DFT results

Crystal & Space group & Case & observed & Functional & Volume [Å³/atom] \\
\hline
TiSrO₃ & Imma, orthorhombic & uniaxially strained by -0.5% along [100] & unstrained TiSrO3 (Pm-3m): volume = 11.91 Å³/atom (diffraction) & CHGNet 0.3.0 (machine-learned potential) & 12.2 \\
NbYBa₂O₆ & Fm3̄m, cubic & (111)-plane biaxial strain: +1% & unstrained NbYBa2O6 (Fm-3m): volume = 14.99 Å³/atom (diffraction) & PBEsol & 15.0 \\
Pd₄Pt & R3̄m, rhombohedral & uniaxially strained by +1% along [0001] & - & PET-OMat-S (machine-learned potential) & 15.4 \\
PbSi3Ge4 & P3m1 & -4.5% biaxial strain in the (0001) plane & - & MACE-MPA-0 (machine-learned potential) & 22.9 \\
Cd₄Ni₃ & C2/m, monoclinic & - & - & PBE & 17.8 \\
Ni₁₂Ho₂As₇ & P6̄, hexagonal & - & - & PBE & 13.8 \\
TlGaPAs & Pmm2 & - & - & PBE & 26.1 \\
AlScLuYO₆ & R3, rhombohedral & - & - & PBEsol & 11.9 \\
PdFe₃Ta₂ & P6₃/mmc, hexagonal & - & - & PBE & 13.9 \\
BiY₃O₄Se₂ & Amm2, orthorhombic & (010)-plane biaxial strain: +0.5% & - & r2SCAN+rVV10 & 17.7 \\
VTiBa₂S₆ & P3̄m1, trigonal & uniaxially strained by +1.5% along [112̄0] & - & PBEsol & 21.6 \\
GeHfO₄ & P321, trigonal & - & GeHfO4 (I41/a): volume = 10.34 Å³/atom (diffraction) & PBEsol & 21.4 \\